DFT results

Within mBEEF, tetragonal MgS [P42/mnm, No. 136] (at 4 GPa) is found to have a V/N of 22 Å³ per atom. In experiments on MgS (Fm-3m) at ambient pressure, the volume is 17.61 Å³/atom (diffraction). Within HISS, tetragonal Li3UO4 [I4/mmm, No. 139] (+2% uniaxial strain parallel to [100]) is found to have a V/N of 10 Å³ per atom. MnO [Cmc21] was studied in r2SCAN, where its V/N equals 13 Å³ per atom. In the lab, MnO (Fm-3m) shows a volume of 10.97 Å³/atom (diffraction). tetragonal CaAgCuSi2 [I-4m2, No. 119] (at 1.5 GPa) was studied in LDA, where its V/N equals 17 Å³ per atom.